Computed values

With DFT-PBE, we obtain for wurtzite ZnTe a polycrystalline shear modulus in the Voigt-Reuss-Hill approximation of 21.99 GPa, an aggregate Young's modulus Y (VRH) of 56.31 GPa, an elastic constant C11 of 74.04 GPa, an elastic constant C12 of 30.89 GPa and an elastic constant C13 of 21.86 GPa. In experiments on ZnTe (F-43m), the shear modulus is 23.4 GPa and the Young's modulus is 61 GPa (literature aggregate value).